crystal  symmetry  experiment  theory  remark  rigidity modulus μ of the isotropic aggregate [GPa]  polycrystalline elastic modulus E [GPa]  Poisson's ratio of a randomly oriented polycrystal  C11 [GPa]  C12 [GPa]  C13 [GPa]
ZnSO4·7H2O  P212121  -  BEEF-vdW  -  10.1  26.5  0.308  34.6  18.8  17.8
α-NiS  P63/mmc  -  r²SCAN+D3  D3 may have made this false  53.0  138  0.304  200  82.9  76.7
gamma-trigermanium tetranitride  Fd-3m  shear modulus 188 GPa (laser ultrasonics)  MS2  -  176  430  0.217  403  178  178
caesium silver bismuth bromide double perovskite  -  Young's modulus 22.6 GPa, C11 44.52 GPa (single crystal, inelastic X-ray scattering), C12 19.4 GPa (single crystal, 293 K, Brillouin light scattering)  r2SCAN  -  9.61  25.5  0.327  41.4  16.3  16.3